1. SnSiO4 (Cmmm): r2SCAN meta-GGA calculated band gap 2.99 eV
2. SnGe3S2Se2 (Imm2): DFT (PBE) calculated band gap 0.47 eV
3. rock salt KBr (Fm-3m), under 4 GPa: GW (G₀W₀@LDA) calculated band gap 7.34 eV; vs experiment: KBr (rock salt, Fm-3m) at ambient pressure: band gap = 7.4 eV (mostly low-temperature values)
4. rock salt LaAs (Fm-3m): HSE06 hybrid DFT calculated band gap 0.00 eV
5. HgBr (I4/mmm), -1.6% uniaxial deformation along [100]: r2SCAN+D3(BJ) calculated band gap 2.16 eV
6. CdZnO2 (P-4m2): HSE06 hybrid DFT calculated band gap 1.47 eV
7. wurtzite CdSe (P63mc): DFT-LDA calculated band gap 0.47 eV; vs experiment: band gap = 1.75 eV (wurtzite, 300 K)
8. ZrSiO4 (Ima2): HSE06@PBE calculated band gap 6.19 eV; vs experiment: ZrSiO4 (phase not stated): band gap = 6.5 eV
9. GeSiO4 (P63): r2SCANh calculated band gap 5.86 eV
10. Sc3AlGe (Pm-3m): DFT (PBE) calculated band gap 0.00 eV
11. Al4N3F3 (C2), +2% biaxial strain in the (001) plane, other dimensions held: r2SCAN meta-GGA calculated band gap 3.52 eV
12. InGaSe2 (P3m1): HSE06@PBE calculated band gap 1.09 eV
13. Mo2SeTe3 (Imm2): r2SCAN+rVV10 calculated band gap 0.85 eV
14. Mg2Y (P63/mmc): WC calculated band gap 0.00 eV
15. NbP (P-6m2), +0.75% equibiaxial strain in (0001): DFT (PBEsol) calculated band gap 0.00 eV; vs experiment: unstrained NbP (non-centrosymmetric tetragonal, I41md): band gap = 0 eV (metallic, no gap)
16. Ba2AlNbO6 (P4/mmm): GW (G₀W₀@PBE) calculated band gap 1.87 eV
17. Cs3Rb5O4 (Cm), ordering with Cm symmetry, 42% of pairs unlike: DFT (PBEsol) calculated band gap 0.52 eV
18. Al2O3 (R-3), +1.6% biaxial strain in the (0001) plane: PBE0@PBE calculated band gap 7.88 eV; vs experiment: unstrained Al2O3 (α, R-3c): band gap = 8.7 eV (single crystal)
19. NbSi2 (Cmcm), lattice fixed to that of ZrSi2: r2SCAN meta-GGA calculated band gap 0.00 eV; vs experiment: unstrained NbSi2 (phase not stated): band gap = 0 eV (metallic, no gap)
20. TiPt (R-3m): WC calculated band gap 0.00 eV
21. BN, nanosheet: HSE06@PBE calculated band gap 5.65 eV
22. rhombohedral Al4C3, +1% uniaxial deformation along [0001]: DFT (PBEsol) calculated band gap 1.23 eV; vs experiment: unstrained Al4C3 (R-3m): band gap = 3.0 eV (approximate value)
23. Al2TaNbS8 (C2): DFT (PBEsol) calculated band gap 1.47 eV
24. Sc3V3Tl2C2 (P-4m2), -1% equibiaxial strain in (110): DFT (PBE) calculated band gap 0.00 eV
25. HfTiO4 (P4/mmm), on the lattice of HfZrO4: MS2 calculated band gap 1.57 eV; vs experiment: HfTiO4 (orthorhombic, Pbcn): optical gap = 3.42 eV (film, annealed, indirect allowed transition, XPS Hf:Ti 0.38:0.62, optical absorption)
26. TaNbSe3 (P21/m), +3% uniaxial deformation along [010]: rSCAN calculated band gap 0.00 eV
27. corundum-type Cr2O3: SCAN (remark: doubtful) calculated band gap 2.72 eV; vs experiment: band gap = 3.3 eV (crystalline)
28. tetragonal TlS (I4/mcm), at 2 GPa: mBJ calculated band gap 0.82 eV; vs experiment: TlS (I4/mcm) at ambient pressure: band gap = 0.9 eV
29. Hf2TiN3 (P-3m1), +4.5% (0001) biaxial strain, out-of-plane dimension fixed: DFT (PBE) calculated band gap 0.00 eV
30. PbZrO3 (Amm2), -2% uniaxial strain along [010]: DFT (PBE) calculated band gap 2.72 eV
31. wurtzite SiC, +2% (0001) biaxial strain, out-of-plane dimension fixed: DFT (PBEsol) calculated band gap 2.27 eV; vs experiment: unstrained SiC (2H, P63mc): band gap = 3.2 eV
32. NbSn2S3Se3 (P3m1), -3% equibiaxial strain in (0001): rev-vdW-DF2 calculated band gap 0.00 eV